Calculated properties

At the GGA-PBE level, a sheet of BAs shows an average in-plane Young's modulus of the sheet of 116.6 N/m. According to r²SCAN, low cristobalite (SiO2) (+1.5% biaxial strain in the (001) plane) has a lowest zone-centre optic mode frequency (negative when imaginary) of 43.70 cm^-1, a mean clamped-ion dielectric constant of 2.159, a static refractive index n(0) averaged over directions of 1.469 and a refractive index difference n_e − n_o of -0.006. Experimentally, unstrained SiO2 (P41212) has an electronic permittivity of 2.2 (along c). Experimentally, unstrained SiO2 (cristobalite, P41212) has a refractive index of 1.49 (at 589 nm, single listed index). Experimentally, unstrained SiO2 (α-cristobalite, P41212) has a size of the birefringence of 0.003 (single crystal, average value for the natural mineral). According to GGA-PBE, Ni4PtGe3 (Pm) has a density of states within about 0.2 eV of the Fermi energy of 0.494 states/eV per atom. At the PW91 level, inverse spinel CdIn2O4 (No. 74) (+1.5% biaxial strain in the (001) plane) (remark: doubtful: the gap is so narrow that the bands may be crossed or inverted) shows a theoretical direct band gap of 0.128 eV. At the Tersoff (force field) level, hexagonal GeSi3 (No. 187) (+1.5% biaxial strain in the (11-20) plane, other dimensions held) shows a lowest zone-centre optic mode frequency (negative when imaginary) of 86.97 cm^-1. At the RPBE level, CuPt-type InGaP2 (-1.2% biaxial strain in the (10-10) plane) shows a theoretical direct band gap of 0.693 eV. In experiments on unstrained Ga0.5In0.5P (CuPt-ordered, R3m), the band gap is 1.85 eV (298 K, ordered alloy, smallest gap observed). According to GGA-PBE, monoclinic CoGe has a density of states within about 0.2 eV of the Fermi energy of 0.547 states/eV per atom. According to r²SCAN, vacancy-ordered double perovskite Cs2SnCl6 has an average volume per atom of 32 Å³/atom. As measured, it has a volume of 30.78 Å³/atom (diffraction). According to r2SCAN+D3(BJ), hexagonal WMoS2Se2 (No. 187) (+1% uniaxial strain along [1-100], other dimensions held) has an average nearest-neighbor distance ⟨d_NN⟩ of 2.469 Å, a shortest Mo–neighbor distance in the first coordination shell of 2.418 Å and a maximum first-shell Mo–neighbour separation r_max of 2.426 Å. According to SCAN, rhombohedral barium aluminum zirconium oxide (BaAl2ZrO6) (No. 155) has a hole effective mass m_h* harmonically averaged over directions of 1.044 m₀. At the GGA-PBEsol level, trigonal praseodymium oxide (Pr2O3) (No. 164) (+3% uniaxial strain along [1-100]) shows a magnetic moment of 0.8 μ_B/atom. At the SevenNet-l3i5 (machine-learned potential) level, Y2TiAlO6 (P4/mmm) shows an arithmetic mean of the Voigt and Reuss shear moduli of 76.04 GPa, a Young's modulus (Voigt–Reuss–Hill average) of 202.9 GPa, a single-crystal elastic constant C11 of 310.8 GPa, a single-crystal elastic constant C12 of 174.0 GPa, a single-crystal elastic constant C13 of 122.7 GPa and a single-crystal elastic constant C33 of 373.8 GPa.